Calculated properties

ordered W0.5Mo0.5Se1.5Te0.5 (No. 156) | rev-vdW-DF2 | volume: 21.7 Å³ per atom
argentic oxide (No. 131), +0.8% biaxial strain in the (001) plane | r2SCAN | volume: 14.6 Å³ per atom [observed: unstrained AgO (C2/c): volume 13.33 Å³/atom (diffraction)]
V2Nb3Ta2C7 (No. 160), -2% uniaxial strain along [0001] | r2SCAN | volume: 10.5 Å³ per atom
CaCd4La (F-43m) | PBEsol | volume: 24.6 Å³ per atom